The (061) surface of Sc2AlB2 (space group Cmmm) was studied in DFT-r2SCAN, where its E_vac − EF equals 3.66 eV.

Rb6AlSb3 (space group #11) was studied in r2SCAN+rVV10, where its rigidity modulus equals 8 GPa and its E equals 21 GPa.

Ca4Bi2O (space group I4/mmm) was studied in DD-RSH-CAM with spin-orbit coupling, where its calculated energy band gap equals 1.01 eV.

Within r2SCAN+rVV10, Sr2SnO4 (space group #64) is found to have a mass density of 5.77 g/cm^3, an E_hull (compound itself excluded from the hull) of -8 meV per atom and a cohesive energy of 5.40 eV/atom.

Within HSEsol, Sn2MoO6 (space group #136) is found to have a high-frequency dielectric constant of 4.71, a lowest optical phonon frequency at Γ of 56 cm⁻¹ and a highest Γ-point phonon frequency including LO–TO splitting of 790 cm⁻¹.

Within r2SCAN+rVV10, Bi2MgSnO6 (space group #14) is found to have a rigidity modulus of 71 GPa and an E of 185 GPa.

Within DFT-r2SCAN, the (001) surface of InAsTe3 (space group P21/m) is found to have a specific surface energy of 0.05 J m-2.

Ba3SrCa2W2O12 (space group #1) was studied in BSE on r2SCAN, where its O K-edge linear dichroism equals 2.85 Mb and its redshift of the first oxygen K-edge peak from the conduction band onset by the Bethe-Salpeter equation equals 1.8 eV.

The (0001) surface of Ho2Pt6B (space group #166) was studied in DFT-r2SCAN, where its E_vac − EF equals 4.91 eV.

Within DFT-r2SCAN, MgAu3 (space group #194) is found to have a rigidity modulus of 31 GPa and an E of 85 GPa.

Within DFT-HSE06, scheelite-type KIO4 is found to have an atomic volume of 17.9 Å³/atom. As measured, KIO4 (I41/a) has a volume of 17.49 Å³/atom (diffraction).

Cs2Gd4Cu4S9 (space group #12) was studied in DFT-r2SCAN, where its K0 equals 42 GPa.